When the reaction SiClI2* → SiI2* + Cl* on Mo/Si-terminated tetragonal MoSi2(110) is calculated with harmonic transition-state theory on optB88-vdW//rev-vdW-DF2 (remark: the same calculation in rev-vdW-DF2 missed its lab check on barriers), the log10 of the forward rate constant in s⁻¹ (200 °C) is 7.2, the log10 of the forward rate constant in s⁻¹ (300 °C) is 8.1, the log10 of the forward rate constant in s⁻¹ (400 °C) is 8.7 and the log10 of the backward rate constant in s⁻¹ (300 °C, per site at unit coverages) is 7.7.
When *SiHF3 → *SiHF2 + *F on the Si/Ti-terminated Ti5Si3(0001) facet is calculated with rev-vdW-DF2 (remark: the program warned about an electronic state; the barrier may be too low, as DFT didn't follow the whole path; it probably has a faster way to split), the Si-F distance in the transition state (breaking bond) is 2.40 Å, the magnitude of the transition state's imaginary frequency (rigid slab) is 63 cm-1, the net Bader charge on the adsorbate in the transition state is -1.28 e and the zero-point correction to the forward barrier is -0.02 eV.
We ran r2SCAN+rVV10 on the antipolar Pbca phase of ZrO2 with Al substituted on 12.5% of the cation sites and 3.12% of the O sites vacant for charge compensation (on a (111) polar-phase template at -2% epitaxial strain, in its own energetically favored orientation, one Zr28Al4O62 quasirandom configuration) and found that its volume per cation site is 32.28 Å³ and its mean in-plane stress (positive if tensile) is -6.4 GPa.
When SnSSe on SnS2 with the S plane at the interface (S-Sn-Se upward), midway between AbC AcB and AbC BaC stacking (stacking order: bottom → top, anions: uppercase, in-plane lattices: strained to match) is calculated with optB86b-vdW (remark: not checked against measurements), the electrostatic potential step (vacuum above minus below) is 328.8 mV.
We ran PBEsol on disilicon dinitride oxide [Cmc21, #36] (sinoite, cell setting c < b < a) and found that its lattice constant a is 8.926 Å, its lattice constant b is 5.519 Å and its lattice constant c is 4.867 Å. In the lab, it shows a = 8.872, b = 5.492, c = 4.849 Å (diffraction, on the paper's own axes).
When gaseous As2 (name: diarsenic) is calculated with G0W0@ωB97X-D3(BJ)//ωB97X-D3(BJ) (remark: not checked against measurements), the binding energy of occupied level 4 (counted from the highest, with levels of like energy grouped) is 20.7 eV.
We ran harmonic transition-state theory on rev-vdW-DF2 on the reaction CH3CCHNCH3* → CH3NCHCCH2* + H* on Al/Cu-terminated θ-CuAl2(101) (remark: this method missed its lab check on barriers; the surface itself rearranges) and found that its log10 of the forward rate constant in s⁻¹ (200 °C) is 0.6, its log10 of the forward rate constant in s⁻¹ (300 °C) is 2.8 and its log10 of the forward rate constant in s⁻¹ (400 °C) is 4.4.
We ran r2SCAN molecular dynamics on one impact of a neutral 50 eV Ar atom on fluorinated monoclinic HfO2(-111), with 18.3 F per nm² (incident at 75° from the normal, on a line that passes 1.62 Å from F 0.6 Å above the top and 1.93 Å from F 1.8 Å above the top, slab at 0 K, depths below the host's highest atom, negative above it) (remark: one trajectory, not a mean) and found that its gain in potential energy (at 154.1 fs) is 6.30 eV and its gain in potential energy (at 237.7 fs) is 6.15 eV.
When an added Ru atom in Ru2Si [Pnma, #62] (in a Si site, the original Si pushed off it) is calculated with PBEsol + dilute-defect thermodynamics (remark: not checked against measurements; may depend on the cell's size), the effective formation energy at low temperature (stoichiometric crystal) is 3.75 eV.
When interstitial As in ZnTe [F-43m] is calculated with HSE06 (remark: a lower state may be missing; spin-orbit coupling matters here, and is left out; this method missed its lab check), the transition level above valence band (+1/-1) is 1.10 eV and the transition level below conduction band (+1/-1) is 1.22 eV.
When a Si-on-N antisite paired with a Si-on-N antisite in beta-silicon nitride [P63/m, #176] (charge +1, spin 1/2, on the N site with 3 Si at a mean 1.73 Å and the N site with 3 Si at a mean 1.73 Å, about C3 symmetry, nucleus: Si with 4 Si at 2.20 to 2.43 Å, part of the defect and with the most spin) is calculated with PBEsol on HSE06 geometries (remark: this charge is never the stable one), the net spin on the atom (in its Voronoi cell) is 0.268 electrons.
When Pb-doped 4H-SiC (P6₃mc, 1.3×10²¹ cm⁻³, 2.78% of C sites substituted) (periodically repeated neutral dopants, h site coordinated by 4 Si, r2SCAN lattice constants of the pristine host, site symmetry 3m, no SOC) is calculated with TASK on r2SCAN geometries (remark: not checked against measurements; another form is close in energy, and other methods may prefer it), the band velocity relative to the undoped band's (corrected for the array's band folding, conduction band, at the level that one electron per dopant would reach) is 0.96, the spectral weight kept by the unfolded band (conduction band, at the level that one electron per dopant would reach) is 71 %, the share of the band on Pb (conduction band, at the level that one electron per dopant would reach) is 5.2 % and the share of the band on the replaced atom before doping (conduction band, at the level that one electron per dopant would reach) is 0.7 %.
When the bimolecular gas-phase addition step HCOOH + WO2Cl2 → WO(HCOO)(OH)Cl2 is calculated with ωB97X-D3(BJ), the reaction entropy at 298 K and 1 bar is -176.2 J/(mol K) and the zero-point contribution to the reaction enthalpy is 2.7 kJ/mol.
We ran r2SCAN+rVV10 on the reaction SiHCl* → SiCl* + H* (decomposition of an adsorbed fragment; the group's H moves to a surface Ge atom that is bonded to its site) bridging neighbouring atoms of two dimers in one row (Si and Si) on otherwise clean Si0.5Ge0.5(001)-(2×1) strained to the Si lattice constant (−2.0%) (2.36 nm² surface cell) (remark: one random arrangement of the alloy; the reference surface relaxed to a lower form) and found that its H-Ge distance at the transition state (a bond that the reaction forms) is 1.71 Å, its Si-H distance at the transition state (a bond that the reaction breaks) is 1.99 Å and its lower bound on the transition state's imaginary frequency is 539 cm-1.
When a Ga-on-As antisite paired with C replacing As in gallium arsenide (charge +1, Cs symmetry, local vibrational mode: the 2nd highest of 3) is calculated with r2SCAN (remark: the structure may be metastable in r2SCAN; the ground state's spin is unsure), the isotope shift of the harmonic wavenumber (¹³C in place of ¹²C at the defect's C) is -20.9 cm-1.
When RhCl(CO)2* → RhCl(CO)* + CO* on Rh(111) precovered with 15.9 Zn atoms/nm² (surface cell area 1.01 nm²) is calculated with rev-vdW-DF2 (remark: this method missed its lab check on clean surfaces' barriers; it may split as it lands), the activation barrier from the adsorbed reactant is 0.95 eV.
When the HCOOH* → COOH* + H* step on the (111) facet of Ir precovered with 1.9 hfac per nm² (1.61 nm² cell, hfac: hexafluoroacetylacetonate) is calculated with harmonic transition-state theory on RPBE//rev-vdW-DF2 (remark: any barrier to entering the layer is left out), the log10 of the reaction probability per collision from the gas (300 °C, if the layer doesn't block it) is -13.4.
We ran HSE06 on F replacing O paired with Ca replacing Al in α-alumina [R-3c, #167] (charge +2, spin 1, about C1 symmetry, nucleus: Al with 6 O at 1.80 to 2.13 Å, 6.47 Å from the atom with the most spin) and found that its quadrupole coupling eQVzz/h of ²⁷Al is -6.69 MHz, its field-gradient asymmetry η is 0.83, its net spin on the atom (in its Voronoi cell) is -0.006 electrons, its net s spin on the atom (in its PAW sphere) is -0.003 electrons, its net p spin on the atom (in its PAW sphere) is -0.004 electrons and its net d spin on the atom (in its PAW sphere) is -0.001 electrons.
When gaseous NsBu2 (name: di-sec-butylaminyl radical) is calculated with binary-encounter-Bethe (BEB) theory on G0W0 levels//ωB97X-D3(BJ) (remark: this method missed its lab check), the peak total electron-impact ionization cross section is 25.6 Å².
When Y replacing Ti in titanium disilicide [Fddd, #70] is calculated with PBEsol on r2SCAN geometries (remark: not checked against measurements), the solution energy (against bulk Y and bulk Ti) is 2.17 eV.
We ran PBE0-D3(BJ) on r2SCAN+rVV10 geometries on the reaction Si-O + HF → Si-F + H-O of one molecule with one Si-O bond in non-crystalline Na2Si2O5 (at one 1.57 Å bond of the attacked SiO4 unit, selected for low transition-state energy, the leaving O bound to 1 Si and 3 Na at 94°, 99° and 127° from the bond) (remark: a learned potential made the glass) and found that its theoretical gap of the cell at Γ (before the molecule comes) is 6.00 eV and its theoretical gap of the cell at Γ (with the molecule beside it, before it reacts) is 6.00 eV.
We ran r2SCAN-D4//ωB97X-D3(BJ) on SiH3F + H2 → SiH4 + HF (gas-phase protonolysis) (remark: the same calculation in ωB97M-V missed its lab check on activation energies) and found that its activation enthalpy at 298 K (from separated reactants, singlet path) is 229.1 kJ/mol.
We ran HSE06 on r2SCAN geometries on an O atom (neighbours Ga at 1.85 Å (which has 4 O), Zn at 1.89 Å (2 O), Zn at 1.90 Å (4 O); 3.25 Å from the defect) at an O vacancy with one H 4.0 Å away (charge 0; as H on metal; the missing O was bonded to 1 Ga and 3 Zn; the metals nearest to the vacant site are Zn at 1.6 Å, Zn at 1.7 Å, Zn at 1.8 Å, Zn at 3.5 Å and Zn at 3.5 Å) in a-In–Ga–Zn–O with cation ratio In:Ga:Zn = 1:3:6 (remark: not checked against measurements; a learned potential made the glass; this form is never the stable one in HSE06) and found that its isotropic ¹⁷O hyperfine coupling is -50.0 MHz, its principal ¹⁷O hyperfine value (smallest in size) is -41.2 MHz, its principal ¹⁷O hyperfine value (middle in size) is -42.0 MHz and its principal ¹⁷O hyperfine value (largest in size) is -66.8 MHz.
When H2O2 adsorbed on hydroxylated wurtzite ZnO(0001) with 5.6 bridging OH per nm² (non-dissociative adsorption, θ = 0.92 nm⁻²) is calculated with r2SCAN+rVV10 (remark: the slab has an unscreened polarization field; at best metastable, as a reacted form is lower in r2SCAN+rVV10; a bond of the surface opens), the net Bader charge on the adsorbate is -0.08 e and the vacuum level shift on adsorption is 0.92 eV.